How well do first-principles methods describe Bi4Te2S (R-3m)?

Lattice constant a. Calculations give 4.342 Å with r2SCAN+D3(BJ). In the lab it is 4.33 Å (X-ray diffraction) and 4.34 Å (joseite B).

Lattice constant c. Calculations give 42.05 Å with r2SCAN+D3(BJ). In the lab it is 40.83 Å (joseite B).

Density. Calculations give 7.88 g/cm³ with DFT (PBE), 8.15 g/cm³ with rev-vdW-DF2, 8.2 g/cm³ with optB86b-vdW, 8.15 g/cm³ with r2SCAN+rVV10, 8.39 g/cm³ with vdW-DF-cx, 8.06 g/cm³ with r2SCAN+D4, 8.69 g/cm³ with DFT-LDA and 8.145 g/cm³ with r2SCAN+D3(BJ). Experiment gives 8.39 g/cm³ (joséite-B, calculated from measured cell, X-ray cell).